{"compound": "WTi3O8", "space_group": "Cmmm, orthorhombic", "method": "r2SCAN", "density of states within about 0.4 eV of the Fermi level [states/eV per atom]": 0.480}
{"compound": "Hf2ZrSnO8", "space_group": "P-4m2, tetragonal", "method": "PBE", "remark": "doubtful", "hole mass (harmonic mean over directions) [m_e]": 1.339}
{"compound": "Na6SnWO8", "space_group": "P2, monoclinic", "method": "PET-OMat-S (machine-learned potential)", "volume [Å³ per atom]": 13}
{"compound": "CoPt2NiGe4", "space_group": "Pm", "system": "-0.8% uniaxial strain along [100]", "method": "PBEsol", "volume [Å³ per atom]": 14}
{"compound": "GeSiO4", "space_group": "Cmmm, orthorhombic", "system": "+1% uniaxial strain along [010]", "method": "PBE", "longest distance from Si to its first shell of neighbours [Å]": 1.826, "mean transverse strain [%]": -0.068}
{"compound": "ZrTi3Si3Ge", "space_group": "Pm, monoclinic", "system": "+1.5% biaxial strain in the (010) plane", "method": "r2SCAN", "density of states within about 0.2 eV of the Fermi level [states/eV per atom]": 0.291}
{"compound": "InB3Sb4", "space_group": "Pmm2, orthorhombic", "method": "PET-OMAD-S (machine-learned potential)", "lowest optical phonon at the zone centre (negative if imaginary) [cm⁻¹]": 57.21}
{"compound": "InAl2GaSe6", "system": "freestanding sheet, +1.2% biaxial strain in its plane", "method": "PBE+D3(BJ)", "remark": "doubtful", "ionization energy [eV]": 5.9}
{"compound": "scheelite SrWO4", "space_group": "I4_1/a, tetragonal", "method": "r2SCAN", "remark": "without LO-TO splitting", "highest zone-center phonon [cm⁻¹]": 933, "lab value": "highest zone-centre phonon = 921 cm⁻¹ (room-temperature Raman scattering)"}
{"compound": "Ba2VCrO6", "space_group": "P4/mmm, tetragonal", "method": "CHGNet 0.3.0 (machine-learned potential)", "remark": "without LO-TO splitting", "highest zone-center phonon [cm⁻¹]": 558}
{"compound": "K2CuBiI6", "space_group": "Fm-3m, cubic", "method": "PBEsol", "volume [Å³ per atom]": 41}
{"compound": "In3GaNAs3", "space_group": "Pmm2, orthorhombic", "method": "PBEsol", "formation energy [eV per atom]": 0.0}
{"compound": "GaP", "system": "freestanding sheet", "method": "HSE03", "calculated smallest direct gap [eV]": 2.835}
{"compound": "cubic GeTe", "space_group": "Fm-3m", "method": "SevenNet-0 (machine-learned potential)", "volume [Å³ per atom]": 27, "lab value": "volume = 27.27 Å³/atom (diffraction)"}
{"compound": "CeCuGeH", "space_group": "P-3m1", "system": "on the lattice of CeCuSnH", "method": "PBE", "calculated band gap [eV]": 0.2}
{"compound": "B3 ZnO", "system": "+3% biaxial strain in the (111) plane, other dimensions held", "method": "r2SCAN", "hole mass (harmonic mean over directions) [m_e]": 0.546, "energy relative to the unstrained cell [meV/atom]": 21.64, "mean in-plane stress, positive in tension [GPa]": 9.357, "lab value": "unstrained ZnO (wurtzite, P63mc): hole mass = 0.59 m_e (single value)"}
{"compound": "HfTa3CN3", "space_group": "Amm2", "method": "r2SCAN", "density of states within about 0.2 eV of the Fermi level [states/eV per atom]": 0.272}
{"compound": "GaBP2", "space_group": "P3m1, trigonal", "system": "+2% biaxial strain in the (0001) plane", "method": "LDA", "calculated smallest direct gap [eV]": 0.864}
{"compound": "rhombohedral perovskite LaAlO3", "system": "+2.25% uniaxial strain along [11-20], other dimensions held", "method": "PBE0", "calculated smallest direct gap [eV]": 6.040, "lab value": "unstrained LaAlO3 (R-3c): band gap = 5.6 eV (single crystal, optical measurement)"}
{"compound": "HfNbTi2O8", "space_group": "Pm, monoclinic", "method": "MACE-MPA-0 (machine-learned potential)", "volume [Å³ per atom]": 12}
{"compound": "Hf7NbC4", "space_group": "R3m, rhombohedral", "method": "SevenNet-l3i5 (machine-learned potential)", "volume [Å³ per atom]": 16}
{"compound": "MgAl", "space_group": "Imma, orthorhombic", "method": "MACE-MPA-0 (machine-learned potential)", "formation energy [eV per atom]": 0.0}
{"compound": "L11 PtPd", "system": "at 3 GPa", "method": "EAM (force field)", "volume [Å³ per atom]": 15}
{"compound": "Mo2S3Se", "system": "sheet", "method": "LDA", "formation energy [eV per atom]": -1.0}
{"compound": "In2PI", "space_group": "P-6m2, hexagonal", "method": "LDA", "volume [Å³ per atom]": 35}
{"compound": "cubic CsO4Cl", "space_group": "F-43m", "method": "PET-OMat-S (machine-learned potential)", "lowest optical phonon at the zone centre (negative if imaginary) [cm⁻¹]": -39.10}
{"compound": "Ge2SSe", "space_group": "Pmn2_1, orthorhombic", "system": "-1% biaxial strain in the (010) plane", "method": "LDA", "electron effective mass [electron masses]": 0.28}
{"compound": "Li2MgMn3O8", "space_group": "R-3m, rhombohedral", "method": "HSE06", "magnetic moment [μB per atom]": 0.6, "lab value": "Li2MgMn3O8 (P4332): net moment = 0.643 μB/atom (roughly, at 1.8 K, by magnetisation measurements, on a polycrystal)"}
{"compound": "CaIn2SiGe", "space_group": "I4mm", "system": "on the lattice of EuIn2SiGe", "method": "r2SCAN", "density of states within about 0.2 eV of the Fermi level [states/eV per atom]": 0.364}
{"compound": "CuMnMo2O8", "space_group": "P-1", "method": "PBE+U", "lattice constant a [Å]": 6.541, "lattice constant b [Å]": 7.039, "lattice constant c [Å]": 7.673}
{"compound": "BaSrTiZrO6", "space_group": "F-43m, cubic", "system": "-1.6% biaxial strain in the (001) plane", "method": "PBEsol", "density [g/cm³]": 5.904, "mean distance to the nearest neighbour [Å]": 2.130, "shortest distance from Sr to its first shell of neighbours [Å]": 2.815, "longest distance from Sr to its first shell of neighbours [Å]": 2.852, "strain normal to the (001) plane [%]": 0.967}
{"compound": "In4AlAs5", "space_group": "I-4, tetragonal", "method": "SevenNet-0 (machine-learned potential)", "elastic constant C44 [GPa]": 22.50}